inverse perovskite LiSrH3 (Pm-3m): calculated and measured properties

### Lattice constant a
| source | value | notes |
|---|---|---|
| DFT-PBEsol | 3.755 Å | calculated |
| lab | 3.833 Å | inverse cubic perovskite, 298 K, XRD |
| lab | 3.836 Å | 293 K, X-ray powder diffraction |

### Density
| source | value | notes |
|---|---|---|
| DFT-PBE | 2.95 g/cm³ | calculated |
| r²SCAN+rVV10 | 3 g/cm³ | calculated |
| DFT-r2SCAN | 2.96 g/cm³ | calculated |
| DFT-PBEsol | 3.062 g/cm³ | calculated |
| lab | 2.877 g/cm³ | perovskite, X-ray powder diffraction |